Hf₂NbV₅S₁₂ (No. 1) / LAK (remark: doubtful: it includes the strain energy of another functional's geometry) / energy of mixing from HfNb3S6 and HfV3S6 in the R-3 structure: 2.502 meV/atom
BaCa₃CdTe₅ (No. 8) / PET-OMAD-S+D3(BJ) (machine-learned potential) (remark: without LO-TO splitting) / top optical phonon: 211 cm⁻¹
ScGa₄AlN₆ (No. 156) / DD-RSH-CAM / calculated band gap: 3.77 eV
AcZn₂VN₄ (No. 121) / r2SCAN (remark: without LO-TO splitting) / top optical phonon: 791 cm⁻¹
Ga₂At₃ (No. 141) / PET-MAD-S 1.6 (machine-learned potential) (remark: without LO-TO splitting) / top optical phonon: 122 cm⁻¹
ThSi2-type YSi2 (I41/amd) / PBEsol+U / volume: 18.7 Å³ per atom [observed: YSi2 (P6/mmm): volume 17.71 Å³/atom (diffraction)]
CuIn3As2S2 (P-4m2) / HSE12s / calculated smallest direct gap: 0.799 eV / shear modulus (Hill average): 28.52 GPa / Young's modulus (Hill average): 74.21 GPa / elastic constant C11: 113.4 GPa / elastic constant C12: 29.45 GPa / elastic constant C13: 49.25 GPa
Pb₂SnI₆ (No. 166) / r²SCAN+rVV10 / density: 5.713 g/cm³ / mean distance to the nearest neighbour: 3.219 Å / lattice constant a: 4.531 Å / lattice constant c: 63.50 Å / mean distance from the I site to its 3 nearest neighbours: 3.219 Å